At the DFT-PBE level, HgIn2Se4 (mercury indium selenide) in Aem2 (remark: doubtful: it includes the strain energy of another functional's geometry) shows a formation energy per atom of -0.43 eV atom⁻¹. At the PET-MAD-S 1.6 (machine-learned potential) level, ordered Hg0.2Zn0.8S in R3m shows a formation energy per atom of -0.84 eV atom⁻¹. According to DFT-r2SCAN, ScPb2SbO6 in P4/mmm has a formation energy per atom of -2.01 eV atom⁻¹. At the r2SCAN+rVV10 level, Fe3Se4 (iron selenide) in C2/m (ferromagnetic) (remark: doubtful: it includes the strain energy of another functional's geometry) shows a formation energy per atom of -0.19 eV atom⁻¹. As measured, Fe3Se4 (C2/m) has a formation enthalpy of -235 kJ/mol (powder, 298.15 K, assessed thermochemical data). According to WC, ordered Sc0.5In0.5N in C2/c has a formation energy per atom of -1.16 eV atom⁻¹. At the DFT-PBE level, ErFe6In6 in Immm shows a formation energy per atom of -0.01 eV atom⁻¹. According to PBE+U, KNiGeO4 in Cc has a formation energy per atom of -1.66 eV atom⁻¹. At the PET-OMat-S (machine-learned potential) level, AuSbTe2 in R3m shows a formation energy per atom of 0.06 eV atom⁻¹. According to DFT-r2SCAN, ScGa5N6 in P3m1 has a formation energy per atom of -0.79 eV atom⁻¹. At the MACE-MPA-0 (machine-learned potential) level, GaAlBN3 in C2221 shows a formation energy per atom of -0.88 eV atom⁻¹. According to MACE-MPA-0 (machine-learned potential), Ca2RuSnO6 (calcium ruthenium tin oxide) in P4/mmm has a formation energy per atom of -1.99 eV atom⁻¹. At the DFT-PBE level, CdHgBe2Se4 (cadmium mercury beryllium selenide) in P3m1 shows a formation energy per atom of -0.49 eV atom⁻¹. At the WC level, SnSiGeC in R3m shows a formation energy per atom of 0.39 eV atom⁻¹. At the DFT (LDA) level, orthorhombic CoTe2 in Pnnm shows a formation energy per atom of -0.20 eV atom⁻¹. In the lab, it shows a formation enthalpy of -19.5 kcal/mol, or -0.282 eV/atom (measured at 603-723 K, corrected to 298 K with estimated heat capacity change, emf cell). At the SCAN level, Ga4As3Sb in Cm (remark: doubtful: it includes the strain energy of another functional's geometry) shows a formation energy per atom of -0.28 eV atom⁻¹. According to RPBE, CaHCl in P63/mmc has a formation energy per atom of -1.36 eV atom⁻¹. In experiments on CaHCl (P4/nmm), the formation enthalpy is -504.2 kJ/mol (at 298 K). At the DFT-PBE level, LaBiFe2O6 in R32 (spins ferromagnetic) (remark: doubtful: it includes the strain energy of another functional's geometry) shows a formation energy per atom of -1.82 eV atom⁻¹. At the SCAN level, L12 LaPd3 in Pm-3m shows a formation energy per atom of -0.83 eV atom⁻¹. According to DFT-PBEsol, TiZr2N3 (titanium zirconium nitride) in P-3m1 has a formation energy per atom of -1.92 eV atom⁻¹. At the DFT-PBEsol level, Bi2TiScO6 (bismuth titanium scandium oxide) in Amm2 shows a formation energy per atom of -2.25 eV atom⁻¹. According to PET-OMat-S (machine-learned potential), PtCo3Si4 (platinum cobalt silicide) in Pm has a formation energy per atom of -0.56 eV atom⁻¹. According to DFT-PBEsol, Hf5C2N3 in R-3m has a formation energy per atom of -1.58 eV atom⁻¹. At the DFT-PBE level, Sc2YLuO6 (scandium yttrium lutetium oxide) in Pm shows a formation energy per atom of -3.55 eV atom⁻¹. According to PET-MAD-S 1.6 (machine-learned potential), InAlAsP in P3m1 has a formation energy per atom of -0.47 eV atom⁻¹.